Simulation summary

Crystal, Space group, System, experimental value, Theory, Remark, Result
Cu₁₂Sn₂SiGe, "Fmm2, #42", -, -, AM05, -, density of states within about 0.4 eV of the Fermi level 0.244 states/eV per atom; energy of mixing from Cu6SnGe and Cu6SnSi in the Pmm2 structure 0.631 meV/atom
Hf3S2Se2Te2, -, "As substituting for Te in a sheet, 1 in 6", -, r2SCAN, -, substitution energy 0.93 eV
WGeSi, Ibam, -, -, PBEsol, -, volume 14.2 Å³/atom
δ-gallium(II) selenide, -, "two-dimensional crystal, thickness 1 layer", "GaSe (P63mc): band gap = 2.3 eV (film, 3 layers, 77 K, scanning tunnelling spectroscopy)", HSE06@PBE, -, theoretical band gap 2.90 eV
211 MAX phase vanadium aluminium carbide(10-10) surface, -, 5.0-Å-thick slab, -, r2SCAN, doubtful: it includes the strain energy of another functional's geometry, surface energy 2.99 J/m2
half-Heusler TiNiSn, F-43m, "Nb substituting for Ti, 1 in 8", -, PET-OMat-S (machine-learned potential), -, substitution energy 0.75 eV
YCoGa5, P4/mmm, "neutral H interstitial, 28-atom cell", -, PBE, -, density of states within about 0.4 eV of the Fermi level 0.346 states/eV per atom
MgAgAs-type ScAuSn, -, "Bi substituting for Sn (Bi_Sn), 1 out of 8", -, PBEsol, -, lattice constant a 6.440 Å; mean distance from the doped site to its 4 nearest neighbours 2.860 Å; change in volume per atom 1.080 %
PdAuSn₈, -, "(010) surface slab, ca. 12 Å thick, in the ordered crystal's own setting, outermost Sn sites occupied by Bi", -, r2SCAN, -, work function 3.92 eV
bcc metallic lithium, -, "neutral C interstitial defect (Cᵢ), 54-atom host supercell", -, r2SCAN, -, density of states within about 0.4 eV of the Fermi level 0.426 states/eV per atom
Sn₃GeSi₈, "C2, #5", -, -, r2SCAN, -, energy of formation 0.12 eV/atom
wurtzite boron monophosphide(10-10) surface, -, 5.5-Å-thick slab, -, PBE, -, electron affinity 4.56 eV
caesium hexafluorozirconate (Cs₂ZrF₆), "P-3m1, #164", -, -, PW91, -, energy of formation -3.73 eV/atom
Au3Ag, C2/m, "neutral O interstitial, 36-atom cell", -, PBEsol, -, density of states within about 0.4 eV of the Fermi level 0.289 states/eV per atom
CsI, Fm-3m, "(001) surface, 15.3 Å film", CsI (Pm-3m): ionisation energy = 6.45 eV (photoelectric threshold), PBE, -, ionization energy 5.43 eV
Sn₃GeO₈, "P2/m, #10", "neutral Ge on the Sn site (Ge_Sn) (site 1 of 2), 24 atoms per supercell, pure elements as reference", -, PBE, -, defect formation energy 0.18 eV
GeBi₂Te₄, "R3m, #160", "two-dimensional crystal, 2 monolayers", -, rVV10, -, mean distance to the nearest neighbour 3.076 Å; height between the outermost atoms 25.74 Å; mean spacing of the layers 14.28 Å
BeGeAs₂(11-20) surface, "P3m1, #156", 9.5-Å-thick slab, -, PBE, -, ionization energy 5.09 eV
WV₂MoO₁₀, "P-4, #81", "two-dimensional crystal, thickness 1 layer", -, PBE, -, ionization energy 5.75 eV
GaAlN₂(110) surface, "P4/mmm, #123", 12.4-Å-thick slab, -, PET-MAD-S 1.6 (machine-learned potential), -, surface energy 1.26 J/m2
Sn₃Si₅, "P-43m, #215", "neutral missing Si atom (v_Si) (next to 1 Si and 3 Sn), 32-atom host supercell, Sn-rich regime", -, PET-OMat-S (machine-learned potential), -, defect formation energy 1.91 eV
Li₂TaNbS₆, "R3, #146", -, -, PBE, -, volume 19.5 Å³/atom
Fe2CoNi, I4/mmm, "(100) surface, 5.5 Å film", -, PBE, -, density of states within about 0.2 eV of the Fermi level 1.261 states/eV per atom; spin polarisation near the Fermi level -77.05 %; largest spin moment on one atom 2.932 μB
NbSnS₃Se, "Cm, #8", -, -, rVV10, -, volume 23.9 Å³/atom
Zn₆Al₃GaO₁₂, "Pm, #6", -, -, SevenNet-l3i5 (machine-learned potential), -, bulk modulus 164 GPa
MgAl(001) surface, "Fd-3m, #227", 8.5-Å-thick slab, -, LDA, "doubtful: the k-mesh, or the interpolation on it, may be too coarse", work function 4.14 eV
orthorhombic zinc silicon nitride, "Pna2₁, #33", -, "a = 5.246, b = 6.28, c = 5.022 Å (powder XRD, on the paper's own axes)", r2SCAN, -, lattice constant a 5.237 Å; lattice constant b 6.257 Å; lattice constant c 5.025 Å; density 4.900 g/cm³; mean distance to the nearest neighbour 1.813 Å; shortest distance between two atoms 1.735 Å
hexagonal magnesium diboride(11-20) surface, -, 6.2-Å-thick slab, -, PBE+D3(BJ), -, density of states within about 0.2 eV of the Fermi level 0.308 states/eV per atom
double perovskite Ba₂CaOsO₆(110) surface, -, 11.9-Å-thick slab, -, PBE, -, work function 3.51 eV
YCu2Er, Fm-3m, "Au substituting for Cu, 1 in 16", -, PBEsol, doubtful, net spin moment of the cell 20.77 μB
ZnGeCSe, "R3m, #160", "Br substituting for Se (Br_Se), 1 out of 7", -, rev-vdW-DF2, doubtful, density of states within about 0.4 eV of the Fermi level 0.122 states/eV per atom
SnGe₃S₂Se₆, -, two-dimensional crystal, -, PBEsol+D3, doubtful: it includes the strain energy of another functional's geometry, energy of mixing from Sn2SSe3 and Ge2SSe3 as such sheets 12.17 meV/atom